| formula | space group | system | method | remark | theoretical direct band gap [eV] | experiment |
|---|---|---|---|---|---|---|
| MgSiP₂ | No. 33 | - | LDA | - | 1.942 | MgSiP2 (chalcopyrite, I-42d): band gap 2.34 eV (UV-vis-NIR transmittance) |
| orthorhombic GeS | No. 62 | +2% uniaxial strain along [010], other dimensions held | GW (G0W0 from PBE) | - | 1.765 | unstrained GeS (Pnma): smallest direct gap 1.6 eV (single crystal, room-temperature absorption) |
| ScGaAlInO₆ | No. 146 | -0.75% uniaxial strain along [0001] | HSE06 | - | 5.107 | - |
| YSc₃GaN₅ | No. 160 | on the lattice of YSc3InN5 | PBEsol | - | 1.226 | - |
| α-quartz SiO₂ | - | - | HSEsol | - | 7.903 | SiO2 (P42/mnm): optical gap 8.75 eV (single crystal, 290 K, optical absorption threshold) |
| In3AlO6 | Cm | - | PW91 | - | 1.794 | - |
| wurtzite SiC | - | - | LDA | - | 3.931 | SiC (cubic, F-43m): smallest direct gap 6.0 eV (300 K) |
| ordered W₀.₅Mo₀.₅O₃ | No. 65 | at 15 GPa | HSEsol | - | 1.257 | - |
| InAlSb2 | P-4m2 | - | PBE0 | - | 1.942 | - |
| SiGe | Pmma | -2.4% uniaxial strain along [001] | mBJ | - | 1.040 | - |
| NaSbSeTe | No. 156 | - | HSE06 | - | 0.598 | - |
| BiVO4 | Cmmm | - | revPBE | doubtful: the gap is so narrow that the bands may be crossed or inverted | 0.180 | - |
| HfZrS2Se2 | Pm | - | HSE06@PBE | - | 1.458 | - |
| Na₂HfMoO₆ | No. 146 | +1.5% uniaxial strain along [1-100] | PBE | - | 1.556 | - |
| InScO3 | P63/mmc | on the lattice of InGaO3 | r2SCAN | - | 3.703 | - |
| Ba₂CuO₂Cl | No. 166 | +2% biaxial strain in the (0001) plane | HSEsol | - | 3.764 | - |
| 4H-ZnS | No. 186 | started as P63mc | LDA | - | 1.788 | band gap 3.85 eV (4H) |
| ScInSi2O7 | C2 | - | r2SCAN0 | - | 6.612 | - |
| Bi₂O₂Se | No. 139 | -1.5% uniaxial strain along [001] | HSE06@PBE | - | 2.202 | - |
| CrSi₂ | No. 181 | - | HSEsol | - | 1.588 | smallest direct gap 0.67 eV (optical absorption) |
| CdTe | - | - | AM05 | - | 0.538 | band gap 1.51 eV (single crystal, 300 K, optical absorption) |
| HfNiGe | No. 216 | +1% biaxial strain in the (001) plane | GW (G0W0 from PBE) | - | 1.913 | - |
| HfZrS4 | P-3m1 | -0.8% biaxial strain in the (0001) plane | HSEsol | - | 2.292 | - |
| ordered Ba₀.₅Sr₀.₅TiO₃ | No. 225 | - | HSE06 | - | 3.175 | Ba0.5Sr0.5TiO3 (alloy, Pm-3m): smallest direct gap 3.96 eV (film, optical transmittance) |